{"formula": "trigonal Cd3SSeTe", "sg": "P3m1", "xc": "Stillinger-Weber (force field)", "elastic constant C44 [GPa]": 26.47, "Poisson's ratio (Hill average)": 0.268, "longitudinal speed of sound in a polycrystal [km/s]": 3.947, "transverse speed of sound in a polycrystal [km/s]": 2.223, "elastic Debye temperature [K]": 240.7}
{"formula": "orthorhombic ordered Mo0.25W0.75", "sg": "Ama2", "xc": "r2SCAN+SOC", "remark": "doubtful", "density of states within about 0.2 eV of the Fermi level [states/eV per atom]": 0.368}
{"formula": "monoclinic FeRuS4", "sg": "P2/m", "xc": "WC", "shear modulus (Hill average) [GPa]": 122.6, "Young's modulus (Hill average) [GPa]": 297.8, "Poisson's ratio (Hill average)": 0.215, "longitudinal speed of sound in a polycrystal [km/s]": 7.810, "transverse speed of sound in a polycrystal [km/s]": 4.707}
{"formula": "TaNbN2", "sg": "Imm2", "xc": "optB88-vdW", "volume [Å³ per atom]": 11.0}
{"formula": "KCuO", "sg": "I4/mmm", "xc": "PBEsol+U", "volume [Å³ per atom]": 19.1, "expt.": "volume = 19.82 Å³/atom (diffraction)"}
{"formula": "AlSb", "case": "-4.5% equibiaxial strain in (001)", "xc": "GW (G0W0@PBE)", "calculated band gap [eV]": 1.21, "expt.": "unstrained AlSb (F-43m): band gap = 1.63 eV (300 K)"}
{"formula": "fluorite O2Ti", "sg": "Fm-3m", "xc": "HSE06", "calculated band gap [eV]": 2.63, "expt.": "O2Ti (phase not stated): band gap = 3.05 eV (at T above 800 K)"}
{"formula": "monoclinic ordered Zr0.25Hf0.75Si", "sg": "Pm", "case": "+1.2% equibiaxial strain in (001)", "xc": "PET-OMat-S (machine-learned potential)", "energy relative to the unstrained cell [meV/atom]": 3.851, "mean in-plane stress, positive in tension [GPa]": 3.002}
{"formula": "Cd2Zn3Se3Te2", "sg": "R3m", "xc": "TPSS", "remark": "doubtful: it includes the strain energy of another functional's geometry", "energy of formation [eV per atom]": -0.50}
{"formula": "orthorhombic O2Zr", "sg": "Pca21", "case": "uniaxial [001] strain of +0.8%", "xc": "rigid-ion Morse (force field)", "energy relative to the unstrained cell [meV/atom]": 0.971, "uniaxial stress, positive in tension [GPa]": 3.417}
{"formula": "vacancy-ordered double perovskite Cl6Cs2Pt", "case": "uniaxial [111] strain of +1%", "xc": "LDA", "mean electron mass [electron masses]": 0.79}
{"formula": "hexagonal GdKNa3Pb6", "sg": "P63/mmc", "xc": "PBE+U", "net moment [μB per atom]": 0.68}
{"formula": "CdF2", "case": "nanosheet, ε_biax = +2% in plane", "xc": "LDA", "mean electron mass [electron masses]": 0.53}
{"formula": "tetragonal Hf2O8SnZr", "sg": "I-42m", "xc": "PBE", "calculated band gap [eV]": 3.62}
{"formula": "Pb5SnSe6", "sg": "P2/m", "case": "+1.6% biaxial strain in the (010) plane, other dimensions held", "xc": "PBE", "energy relative to the unstrained cell [meV/atom]": 5.222, "mean in-plane stress, positive in tension [GPa]": 1.676}
{"formula": "tetragonal Al3CuNi2", "sg": "P4mm", "case": "ε = +2.4% along [001], all other strain components zero", "xc": "LAK", "density of states within about 0.2 eV of the Fermi level [states/eV per atom]": 0.347}